Simulation summary

When orthorhombic LaCuIn2Si (space group Imm2, No. 44) is calculated with WC (remark: doubtful: it includes the strain energy of another functional's geometry), the E_f is -0.27 eV/atom. When TaV2C (space group Cmcm) is calculated with LAK (remark: doubtful: it includes the strain energy of another functional's geometry), the E_f is -0.41 eV/atom. When tetragonal Ti5MoSb2 (space group P-4m2, No. 115) is calculated with HSE06 hybrid DFT, the E_f is -0.40 eV/atom. When Ni3Pb (space group P63/mmc) is calculated with MS-B86bl, the E_f is 0.15 eV/atom. We ran PBEsol+SOC on BiGa2Al3As6 (space group P3m1) and found that its E_f is -0.22 eV/atom. We ran r2SCAN meta-GGA on In5As3Sb2 (space group I-4m2) and found that its E_f is -0.31 eV/atom. We ran DFT-LDA on tetragonal InB3As4 (space group P-4m2, No. 115) and found that its E_f is 0.14 eV/atom. When orthorhombic ordered Ba0.75Ca0.25 (space group Pmm2, No. 25) is calculated with PET-OMAD-S (machine-learned potential), the E_f is 0.02 eV/atom. When rhombohedral BaLaTe2 (space group R-3m, No. 166) is calculated with r2SCAN meta-GGA, the E_f is -1.95 eV/atom. We ran DFT (PBEsol) on Cu4Ta3NbO12 (space group C2) and found that its E_f is -2.07 eV/atom. We ran r2SCAN meta-GGA on Pt5Li (space group C2/m) and found that its E_f is -0.28 eV/atom. When orthorhombic Cd3Hg3Se2Te4 (space group C222, No. 21) is calculated with SG4, the E_f is -0.26 eV/atom. When rhombohedral CdSnO3 (cadmium metastannate) (space group R3c, No. 161) is calculated with r²SCAN+rVV10, the E_f is -1.70 eV/atom. We ran DFT (PBEsol) on rhombohedral Sr3Lu4O9 (space group R3, No. 146) and found that its E_f is -3.31 eV/atom. When tetragonal ScRh2PtB (space group P4/mmm, No. 123) is calculated with DFT (PBEsol), the E_f is -0.81 eV/atom. When rhombohedral KLaTl2I6 (space group R3, No. 146) is calculated with DFT (PBEsol), the E_f is -1.30 eV/atom. When 3R-tungsten(IV) selenide (space group R3m, No. 160) is calculated with r²SCAN+D3(BJ)-ATM, the E_f is -0.62 eV/atom. Experiment gives WSe2 (P63/mmc) a formation enthalpy of -185.3 kJ/mol (298 K). We ran rVV10 on Pt2S2SeTe (space group Pm) and found that its E_f is -0.38 eV/atom. We ran rSCAN on rhombohedral LaNi2Si (space group R-3m, No. 166) (remark: doubtful: it includes the strain energy of another functional's geometry) and found that its E_f is -0.65 eV/atom. When orthorhombic Zr6Ag3AlIn2 (space group Cmmm, No. 65) is calculated with DFT (PBEsol), the E_f is -0.26 eV/atom. We ran r2SCAN meta-GGA on rhombohedral TlAsF6 (thallium(I) hexafluoroarsenate) (space group R-3, No. 148) and found that its E_f is -2.34 eV/atom. We ran HSE06 hybrid DFT on tetragonal CdBe4SSe4 (space group I-4m2, No. 119) and found that its E_f is -0.89 eV/atom. We ran MACE-MPA-0 (machine-learned potential) on trigonal Ga3BN3As (space group P3m1, No. 156) and found that its E_f is -0.34 eV/atom. We ran HSE06 hybrid DFT on cubic KRbNaInF6 (space group F-43m, No. 216) and found that its E_f is -2.85 eV/atom.